Simulation summary

DD-PBE0 on HSE06 geometries gives the nitrogen-tin pair (N_Si–Sn_Si) in c-Si (charge 0, spin 1/2, about C3v symmetry, nucleus: Si with 4 Si at 2.35 to 2.37 Å, 7.63 Å from the atom with the most spin, mean of 3 alike) a N↑ − N↓ in the atom's Voronoi cell of 0.006 electrons. RPBE//r2SCAN+rVV10 gives the reaction Zn(hfac)2* + 2 H* (on O) → Zn vacancy holding 2 H + Zn(hfac)2(g) at a top Zn atom (originally bonded to 3 O) on unmodified (10-10) surface of B4-type (wurtzite) ZnO (simulation cell with a 1.34 nm² cross-section parallel to the surface) (remark: not checked against measurements; a state may be metastable; a structure isn't fully relaxed; crowded by its periodic images) an energy cost of releasing the etch product from the surface into the gas phase of 0.29 eV. r2SCAN+rVV10 gives a surface O atom (bonded to Si, and to Hf of the adsorbate; accepting an H bond from N; level with the adsorbate-free surface's top heavy atom) beside intact adsorbed HfCl4 on β-Si3N4 (0001) with surface densities of 6.0 nm⁻² for OH and 6.0 nm⁻² for NH (adsorbed at an areal density of 0.67/nm²) (remark: the surface is metastable, as it has a lower form; a bond of the surface opens) a bond distance R(O–Si) of 1.63 Å, an O–Hf bond length to the adsorbate of 1.96 Å and a hydrogen-bond distance to the H of the donor N–H group of 1.87 Å. r2SCAN+rVV10//rev-vdW-DF2 gives the surface reaction Mo(C6H6)(NH2)(ads) → Mo(C6H6)(ads) + NH2(ads) on Mo/N-terminated β-Mo2N(001) (remark: this method puts whole depositions too far uphill) a reaction energy E_rxn, non-interacting separate adsorbates of 0.34 eV. r2SCAN on HSE06 geometries gives C on O's site next to P on Si's site in α-quartz SiO2 [P3221] (charge +1, spin 1, about C1 symmetry, nucleus: C with 1 P at 1.71 Å and 1 Si at 1.82 Å, part of the defect and with the most spin) a N↑ − N↓ in the atom's Voronoi cell of 1.665 electrons. LAK on r2SCAN geometries predicts that an O atom (bonded to 2 In, 1 Ga and 1 Zn at 1.81 to 2.41 Å) in low-density non-crystalline InGaZnO4 (mass density 4.75 g/cm³) (defect-free, melt-quenched sample 8) (remark: such values missed their lab check; a learned potential made the glass) has a ¹⁷O quadrupole coupling C_Q (eQV_zz/h) of -3.09 MHz. optB88-vdW//rev-vdW-DF2 gives the reaction Ru(EtCp)2* → Ru(EtCp)* + (EtCp)* on Ru(0001) precovered with 7.5 O per nm² (1.59 nm² cell) (remark: the same calculation in rev-vdW-DF2 missed its lab check on clean surfaces' barriers; the clean surface's value is doubtful; DFT didn't follow the whole path) a ΔETS relative to the clean surface (gas-phase reference for both) of -0.01 eV. DD-r2SCAN gives titanium on the gallium site (Ti_Ga) in CuAu-type In0.5Ga0.5As (ordered alloy, ground-state structure in each charge state) (remark: not checked against measurements) a transition level ε(+1/0) measured from the VBM of 0.34 eV, a pressure coefficient of the (+1/0) transition level relative to the valence band maximum of 2 meV/GPa and a shift per unit pressure of the (+1/0) trap depth measured from the conduction band edge, EC − ET of 98 meV/GPa. r2SCAN with HSE06 band edges predicts that Na on Zr's site in HfZrO4 [P21] (an ordered alloy, with the pure elements as reservoirs) (remark: not checked against measurements) has a formation energy with the Fermi level at midgap of 6.91 eV and a defect charge state q (EF at midgap) of -3 e. optB86b-vdW on r2SCAN geometries gives vacancy-assisted tantalum migration in TiAl3 [I4/mmm] (Al-site substitutional–vacancy pair, vacancy also on the Al site) (remark: the same calculation in r2SCAN missed its lab check; a lower, disordered structure isn't counted; an upper bound) an activation energy of diffusion at a fixed vacancy concentration of 0.94 eV. RPBE//rev-vdW-DF2 predicts that an adlayer of NH3 on Mo(321) (1.11 nm² cell) (remark: a forced packing, past saturation) has an E_ads per adsorbate at 10.8 nm⁻² (average, negative = bound) of 0.14 eV. collision-limit rate theory on CCSD(T)//ωB97X-D3(BJ) gives the metathesis reaction NiCl2 + AlH3 → NiHCl + AlH2Cl in the gas phase (remark: not checked against measurements; no saddle was found, and the real rate may be far lower; a large T1 diagnostic; the pair may be trapped as a complex) an upper bound on log10(k∞/cm³ molecule⁻¹ s⁻¹) at 100 °C of -9.3, an upper bound on log10(k∞/cm³ molecule⁻¹ s⁻¹) at 200 °C of -9.3, an upper bound on log10(k∞/cm³ molecule⁻¹ s⁻¹) at 300 °C of -9.3 and an upper bound on log10(k∞/cm³ molecule⁻¹ s⁻¹) at 400 °C of -9.2. Experimentally, ZrSi (Cmcm) has a = 3.764, b = 9.917, c = 3.748 Å (diffraction, on the paper's own axes). r²SCAN gives beta-ZrSi [Cmcm] a cell length a of 3.7687 Å, a unit-cell edge length b of 9.945 Å and a c-axis length of 3.7603 Å. rev-vdW-DF2 predicts that gaseous Zr(C17H33N2Si2)(Me) (C17H33N2Si2 has SMILES CC(C)(C)[N-][Si](C)(C)c1ccc[c-]1[Si](C)(C)[N-]C(C)(C)C) (from the crystal with space group P21/c, 4 formula units per primitive cell) has a dipole moment magnitude of 1.32 D, a d_avg(Zr–N) of 2.113 Å and a d_avg(Zr–C) of 2.472 Å. r2SCAN-D4//ωB97X-D3(BJ) predicts that neutral loss of PF3 on electron ionization of gaseous RhH(PF3)3 (products: RhH(PF3)2⁺ + PF3 + 2 e⁻) (remark: not checked against measurements) has a minimum energy thermochemically required for the reaction at 0 K of 9.87 eV. PBE0-D3(BJ)//ωB97X-D3(BJ) gives the gas-phase dissociative ionization e⁻ + Ge(allyl)2 → Ge(allyl)⁺ + allyl + 2 e⁻ (remark: not checked against measurements) a minimum energy thermochemically required for the reaction at 0 K of 8.59 eV. HSE predicts that C on O's site in HfO2 [Pca21] (charge +3, spin 1/2, on the O site with 4 Hf at a mean 2.18 Å, about C1 symmetry, nucleus: O with 1 C at 1.39 Å and 3 Hf at 2.18 to 2.32 Å, 1.39 Å from the atom with the most spin) (remark: the electron may be partly the host's own) has an isotropic hyperfine parameter a for ¹⁷O of -11.8 MHz, a ¹⁷O anisotropic hfi parameter (A∥ − a)/2 of -14.6 MHz, an eQV_zz/h at the ¹⁷O nucleus of -6.73 MHz, an electric field gradient asymmetry parameter of 0.31, a N↑ − N↓ in the atom's Voronoi cell of 0.086 electrons and a s-orbital spin population in the atom's PAW sphere of 0.002 electrons. PBE0-D3(BJ)//ωB97X-D3(BJ) predicts that gaseous HfCl2(OH) (name: dichloro(hydroxo)hafnium) (remark: not checked against measurements) has a first vertical ionization energy of 7.64 eV, an adiabatic ionization energy of 7.33 eV, an electron affinity (vertical) of 0.84 eV, an electron affinity (adiabatic) of 0.96 eV and an E(neutral) − E(anion) at the anion's equilibrium geometry of 1.25 eV. CCSD(T)//ωB97X-D3(BJ) predicts that the SiFClBr + I⁻ channel of DEA to gaseous SiFClBrI (remark: not checked against measurements) has a minimum energy thermochemically required for the reaction at 0 K of 0.18 eV. rev-vdW-DF2//r2SCAN+rVV10 predicts that the reaction Sc* + Hhfac(g) → Sc(hfac)* + H* (on O) at a top Sc atom (originally bonded to 5 O) on clean Sc2O3(111) surface of the bixbyite phase (simulation cell with a 1.67 nm² cross-section parallel to the surface) (remark: not checked against measurements; a state may be metastable) has a ΔE_rxn for the ligand-uptake step of -2.31 eV. r2SCAN+rVV10 predicts that the reaction Si-N + H2S → Si-SH + H-N of one molecule with one Si-N bond in hydrogenated amorphous silicon carbonitride (SiCN:H) with 39% H (modelled as Si36N22C28H54) (at one 1.75 Å bond picked as typical, with the attacked Si bonded to 1 N and 3 C, and the leaving N to 3 Si at angles of 119° and 143° to the bond) (remark: this method missed its lab check on reaction energies; the glass is a bond-switching model) has a reaction energy relative to the gas-phase molecule and the pristine glass (negative = exothermic) of 0.23 eV. non-spin-polarized r2SCAN+rVV10//rev-vdW-DF2 in VASP predicts that the elementary step C2H5* + O* → C2H4* + OH* on W(110) (remark: the same calculation in rev-vdW-DF2 missed its lab check; these minima needn't be the lowest) has a forward activation energy from the local minimum immediately preceding the transition state of 1.393 eV and a reverse reaction barrier, Eb,rev, from the minimum reached by downhill relaxation from the TS to the product side of 0.491 eV. HSE06 on r2SCAN geometries predicts that GaN (P63mc) with Zn on 2.08% of the Ga sites (9.2×10²⁰ cm⁻³) (periodic array of neutral dopants, at the undoped r2SCAN lattice, no spin-orbit coupling) (remark: not checked against measurements) has a ratio of doped to pristine band group velocity at the Fermi level, with supercell folding corrected for of 0.97, an unfolded spectral weight at the Fermi level of 78 %, a projection of the band onto Zn atoms at the Fermi surface of 4.4 % and a pre-doping band weight on the replaced atom at EF of 0.5 %. B3LYP-D4/C-PCM gives Si–H bond breaking by F⁻ attack on Si(GeH3)F2-H in water (cluster model for SiGe) (microsolvated by 3 extra waters, 1 mol/L etchant, associative route) (remark: this method missed its lab check) an increase in Gibbs energy at 25 °C across the pair of points setting the barrier in ωB97M-V of 86.2 kJ/mol. PBE0-D3(BJ)//ωB97X-D3(BJ) gives the gas-phase ion-pair dissociation e⁻ + BrF5 → BrF4⁺ + F⁻ + e⁻ (remark: not checked against measurements) a minimum energy thermochemically required for the reaction at 0 K of 9.96 eV. PBEsol + Boltzmann transport predicts that fcc Rh(111) with 14.0 O atoms per nm², deposited at random and annealed (mean of 2 samples, 100 Å² surface cell) (remark: the same calculation in r2SCAN missed its lab check; some of the deposited atoms didn't stay) has a 1 − p, with p the Fuchs specularity parameter (0 for specular reflection) of 0.892 and a (ρ − ρ_bulk)·d per surface of a thick film of 4.66 μΩ cm nm. HSE06 ΔSCF predicts that an O atom (bonded to 4 Hf at 2.17 to 2.25 Å; 4.8 Å into the amorphous HfO2 from the interface) in a stack of HfO2 layer on the (110) surface of GaAs (remark: atoms' shifts narrowly missed their lab check; one small model of the interface) has an O 1s chemical shift from the average binding energy in the bulk-like region of the amorphous HfO2 of 0.14 eV. HISS gives interstitial chlorine in amorphous gallium zinc oxide (Ga:Zn = 5:1) (at a site where it rests at charge -1 as a chloride ion, with Cl bonded to Zn at 2.26 Å, Ga at 2.49 Å, Zn at 2.76 Å, Fermi level at the conduction band minimum, against ½Cl2) (remark: a learned potential made the glass; not checked against measurements; one site in one model) a ΔEf (charge -1) of -1.73 eV. r²SCAN gives an O atom (bonded to 1 Ga and 2 Zn; 3.53 Å from the defect) at an O vacancy (charge +2; the missing O was bonded to 1 Ga and 3 Zn; nearest metals Zn at 2.1 Å, Zn at 2.2 Å, Zn at 2.3 Å, Ga at 2.4 Å and Zn at 3.5 Å) in amorphous gallium zinc oxide with an atomic Ga:Zn ratio of 1:5 (remark: such values missed their lab check; a learned potential made the glass; includes a lasting rearrangement of the glass) a ¹⁷O quadrupole coupling C_Q (eQV_zz/h) of 4.31 MHz and a quadrupolar asymmetry parameter ηQ of 0.79. GGA-PBEsol predicts that the Σ13 (320)[001] symmetric tilt grain boundary in rock-salt TaC (remark: not checked against measurements) has a GB energy of 2.348 J m-2. ωB97M-V//PBE0-D3(BJ) gives the gas-phase reaction [Ga(SMe)3]2 → 2 Ga(SMe)3 (remark: not checked against measurements) a dissociation enthalpy at 298 K of 118.8 kJ/mol, a reaction Gibbs energy, ΔrG, at T = 298 K and p = 1 bar of 56 kJ/mol, a reaction Gibbs energy, ΔrG, at T = 500 K and p = 1 bar of 17 kJ/mol and a reaction Gibbs energy, ΔrG, at T = 700 K and p = 1 bar of -21 kJ/mol. rev-vdW-DF2 predicts that the reaction SiClI3* → SiClI2* + I* on Ni-terminated δ-Ni2Si(100) (axes b < a < c) (remark: not checked against measurements; a bond is so stretched that an adsorbate may be little more than its pieces) has a reaction energy E_rxn, non-interacting separate adsorbates of -2.20 eV.